zircon-type PbThV2O8 [#119] was studied in DFT-r2SCAN, where its heat of formation equals -2.8 eV atom⁻¹.
Within DFT (LDA), Li2HgCl4 [I-42m] is found to have a heat of formation of -1.4 eV atom⁻¹.
Within r²SCAN+rVV10, Lu(OH)2Cl [P21/m] is found to have a heat of formation of -2.3 eV atom⁻¹.
Within DFT-r2SCAN, Os2O5Cl2 [I4/mmm] is found to have a heat of formation of -0.9 eV atom⁻¹.
Within DFT-r2SCAN, La2Rh2In [#127] is found to have a heat of formation of -0.8 eV atom⁻¹.
Within r²SCAN+rVV10, rhenium ditelluride [#216] is found to have a heat of formation of 0.0 eV atom⁻¹.
Within r²SCAN+rVV10, NaInH4 [#63] is found to have a heat of formation of 0.0 eV atom⁻¹.
Within DFT-r2SCAN, LiHg2Tl [Fm-3m] is found to have a heat of formation of -0.2 eV atom⁻¹.
Within r²SCAN+rVV10, CuNbOCl4 [#1] is found to have a heat of formation of -1.6 eV atom⁻¹.
Ca3Rh3SiAs2 [#189] was studied in DFT-r2SCAN, where its heat of formation equals -1.0 eV atom⁻¹.
MgCdS2 [Pna21] was studied in DFT-r2SCAN, where its heat of formation equals -1.2 eV atom⁻¹.
D023 hafnium trialuminide was studied in DFT-r2SCAN, where its heat of formation equals -0.4 eV atom⁻¹. Experimentally, HfAl3 (I4/mmm) has a formation enthalpy of -148 kJ/mol (powder, 300 K, high-temperature direct drop calorimetry).
Within DFT-r2SCAN, AuGe2Te3 [P-3m1] is found to have a heat of formation of 0.0 eV atom⁻¹.
Within DFT-r2SCAN, Zr3TaCN3 [#123] is found to have a heat of formation of -1.5 eV atom⁻¹.
Within DFT-PBE, Li2Rh [P-3m1] is found to have a heat of formation of 0.0 eV atom⁻¹.
ErScO3 [#185] was studied in DFT-r2SCAN, where its heat of formation equals -3.9 eV atom⁻¹.
rock-salt ScSe [Fm-3m] was studied in DFT-r2SCAN, where its heat of formation equals -1.8 eV atom⁻¹.
VRh2B2 [#144] was studied in DFT-r2SCAN, where its heat of formation equals -0.5 eV atom⁻¹.
ScTeBr [#59] was studied in vdW-DF3-opt2, where its heat of formation equals -1.5 eV atom⁻¹.
Li3SrCuN2 [#109] was studied in DFT-r2SCAN, where its heat of formation equals -0.5 eV atom⁻¹.
Within DFT-r2SCAN, zinc-blende palladium hydride is found to have a heat of formation of -0.1 eV atom⁻¹.
Nb2Pd3Se8 [Pbam] was studied in DFT-r2SCAN, where its heat of formation equals -0.7 eV atom⁻¹.
Within r²SCAN+D4, MoO3 [P21] is found to have a heat of formation of -2.1 eV atom⁻¹. When MoO3 (phase not stated) is measured, the formation enthalpy is -745.6 kJ/mol, or -1.9319 eV/atom (298 K, nonstoichiometric compound).
Within DFT-r2SCAN, Au3Cd [#139] is found to have a heat of formation of -0.2 eV atom⁻¹.